Computed values

rhombohedral Mg6ZnS7 in R-3m / PBEsol+D3(BJ) / directionally averaged hole effective mass (harmonic mean): 0.841 m_0
Na3Li3Bi2 in P3m1, on the lattice of Na3Li3Sb2 / PBE / theoretical band gap: 0.19 eV
monoclinic TiGeSi in P2, at 8 GPa / MACE-MPA-0 (machine-learned potential) / volume: 14.3 A^3/atom
FeSe, 2D form, +1% in-plane biaxial strain / PBEsol (remark: doubtful) / minimum optical phonon frequency ω_min at the Γ point (imaginary modes negative): 148.5 cm-1
gamma-Ge3N4 in Fd-3m / mBJ / theoretical lowest direct band-gap energy E_dir: 3.519 eV
tetragonal MnFe4 in I4/mmm / PBEsol (remark: doubtful) / density of states N(E) averaged over approximately EF ± 0.2 eV: 0.963 states/eV per atom / spin polarisation of the electronic states near the Fermi level: 8.48 % / maximum local spin moment: 2.363 Bohr magnetons
monoclinic SnGe2Si3N8 in C2 / PBEsol / theoretical lowest direct band-gap energy E_dir: 2.458 eV
LiLa4CuO8 in Cmmm / PET-MAD-S 1.6 (machine-learned potential) / volume: 12.9 A^3/atom [lab value: volume = 12.96 Å³/atom (diffraction)]
LiInO2 in I41/amd, +3% biaxial strain in the (001) plane / PBEsol / static dielectric constant: 28.0
orthorhombic ordered In0.5Ga0.5Se in I222, under biaxial strain of +0.75% in the (001) plane / r2SCAN / volume: 26.4 A^3/atom
rhombohedral ScAlO3 in R3c, uniaxial strain ∥ [0001]: -1.2% / PBEsol / unit-cell edge length a: 5.081 angstrom / lattice parameter c: 12.98 angstrom / mass density: 4.116 g cm⁻³ / average nearest-neighbor distance ⟨dNN⟩: 1.911 angstrom / shortest Sc–neighbor distance in the first coordination shell: 2.057 angstrom / longest Sc–neighbour distance in the first coordination sphere: 2.200 angstrom [lab value: unstrained ScAlO3 (perovskite, Pnma): density = 4.28 g/cm³]
rhombohedral ordered CsCl0.5Br0.5 in R-3m / TPSS / electron band mass: 0.42 m_0
trigonal Ni2PBr in P3m1, same cell size and shape as Ni2PCl / PBEsol / magnetic moment per atom: 0.12 Bohr magnetons per atom
hexagonal NbVN2 in P-6m2 / LDA / density of states N(E) averaged over approximately EF ± 0.4 eV: 0.336 states/eV per atom
Ir5CoAl6 in Cmmm, +2% uniaxial strain along [100], other dimensions held / PBE / magnetic moment per atom: 0.06 Bohr magnetons per atom
cubic MoRu in Pm-3m / PBEsol (remark: doubtful: it includes the strain energy of another functional's geometry) / ΔEf: 0.38 eV atom⁻¹
monoclinic SnMoTe4 in P2_1/m, at 3 GPa / PBE+D3(BJ) / longest Sn–neighbour distance in the first coordination sphere: 2.990 angstrom / change in cell volume: -5.679 %
BaSe3 in P-421m, +1.5% biaxial strain in the (001) plane / PET-OMAD-S (machine-learned potential) / volume: 27.6 A^3/atom [lab value: unstrained BaSe3 (P-421m): volume = 28.15 Å³/atom (diffraction)]
orthorhombic KLaZr2O6 in Amm2 / PBE / directionally averaged hole effective mass (harmonic mean): 1.394 m_0
monoclinic PbSiI6 in C2 / revPBE+D3(BJ) / directionally averaged hole effective mass (harmonic mean): 0.861 m_0
Pd3Cu3Al2 in R-3m, at 4 GPa / LAK / density of states N(E) averaged over approximately EF ± 0.2 eV: 0.330 states/eV per atom
rhombohedral CaCN2 in R-3m, uniaxial strain ∥ [11-20]: -1.2% / PET-OMat-S (machine-learned potential) / volume: 14.8 A^3/atom [lab value: unstrained CaCN2 (R-3m): volume = 14.54 Å³/atom (diffraction)]
BiSbS3, 2D form / PBE (remark: doubtful) / electron affinity χ: 5.23 eV
4H-ZnSe / PBEsol (remark: doubtful) / direction-averaged optical dielectric constant: 7.362 / mean long-wavelength refractive index: 2.713 [lab value: ZnSe (F-43m): refractive index = 2.4 (infrared); ZnSe (zincblende, F-43m): electronic permittivity = 6.2 (300 K)]